When BaMn2P2 (space group I4/mmm, #139) is calculated with LAK, the compression modulus is 53 GPa.
We ran r2SCANh on zincblende GaAs and found that its compression modulus is 75 GPa. As measured, it has a bulk modulus of 75.5 GPa (300 K, adiabatic).
We ran HSE06+D3 on otavite (CdCO3) (space group R-3c, #167) and found that its compression modulus is 109 GPa. In experiments on it, the bulk modulus is 97 GPa (calcite structure, powder, 300 K, high-pressure energy-dispersive XRD).
When diamond-cubic Ge (space group Fd-3m) is calculated with optB88-vdW, the compression modulus is 59 GPa. When Ge (Fd-3m) is measured, the bulk modulus is 74.9 GPa (diamond structure, 295 K).
When CoPdO2 delafossite is calculated with PBE+U, the compression modulus is 202 GPa. Measurements on CoPdO2 (R-3m) find a bulk modulus of 224 GPa (3-layer polytype, powder, high-pressure XRD to 10 GPa).
When O'3-NaNiO2 (space group C2/m) is calculated with PBEsol, the compression modulus is 123 GPa. As measured, it has a bulk modulus of 119.6 GPa (monoclinic Jahn-Teller distorted layered, 290 K, high-pressure neutron powder diffraction).
We ran optB88-vdW on KAl3(SO4)2(OH)6 (space group R-3m, #166) and found that its compression modulus is 67 GPa.
When CaGeO3 perovskite (space group Pnma, #62) is calculated with AM05, the compression modulus is 180 GPa. In experiments on CaGeO3 (Pnma), the bulk modulus is 198 GPa (perovskite).
We ran PBE on NaCl-type NaI and found that its compression modulus is 15 GPa. In experiments on it, the bulk modulus is 15.1 GPa (piston volume).
We ran B3LYP on rocksalt CaO (space group Fm-3m, #225) and found that its compression modulus is 111 GPa. In experiments on it, the bulk modulus is 114 GPa (rocksalt, adiabatic).
When alpha-As2Te3 is calculated with vdW-DF2, the compression modulus is 18 GPa. Measurements on As2Te3 (C2/m) find a bulk modulus of 24 GPa (powder, high-pressure X-ray diffraction).
When CeCu2Si2 (space group I4/mmm, #139) is calculated with LDA, the compression modulus is 138 GPa. When it is measured, the bulk modulus is 125 GPa.
When GdB6 (space group Pm-3m, #221) is calculated with vdW-DF-cx, the compression modulus is 170 GPa. Experiment gives it a bulk modulus of 190 GPa (single crystal, 298 K, X-ray compression).
We ran LDA on 1T-TiSe2 (space group P-3m1) and found that its compression modulus is 49 GPa.
We ran RPBE on Ta4AlC3 MAX phase and found that its compression modulus is 229 GPa. As measured, it has a bulk modulus of 260 GPa.
When body-centered cubic Na is calculated with BLYP, the compression modulus is 7 GPa. Experiment gives it a bulk modulus of 6.8 GPa (300 K).
When rocksalt SnTe is calculated with r2SCAN0, the compression modulus is 46 GPa. In experiments on SnTe (Fm-3m), the bulk modulus is 42 GPa (rock-salt).
When NdB6 (space group Pm-3m, #221) is calculated with AM05, the compression modulus is 180 GPa. Experiment gives NdB6 (Pm-3m) a bulk modulus of 205 GPa (single crystal, 200 K, ultrasonic).
When CoP3 skutterudite is calculated with PET-OMAD, Reuss's bound at 300 K, on a structure that the potential relaxed and DFT didn't, the compression modulus is 148 GPa. Experimentally, it has a bulk modulus of 152 GPa (skutterudite).
When scheelite-type BaMoO4 (space group I41/a) is calculated with rVV10, the compression modulus is 66 GPa. In experiments on BaMoO4 (I41/a), the bulk modulus is 56 GPa (scheelite, high-pressure synchrotron powder X-ray diffraction).
When orthorhombic KCN (space group Pmmn, #59) is calculated with rev-vdW-DF2, the compression modulus is 18 GPa. In experiments on KCN (NaCl type, Fm-3m), the bulk modulus is 14.3 GPa.
When fluorite UO2 is calculated with BLYP, the compression modulus is 188 GPa. When it is measured, the bulk modulus is 212 GPa (cubic, 293 K, polycrystal average from single-crystal data).
When CsTi3Bi5 (space group P6/mmm, #191) is calculated with BLYP, Reuss's bound, as under hydrostatic pressure, the compression modulus is 14 GPa.
We ran RPA on spinel ZnGa2O4 (r2SCAN-optimized structure) and found that its compression modulus is 193 GPa. Experimentally, ZnGa2O4 (Fd-3m) has a bulk modulus of 233 GPa (spinel).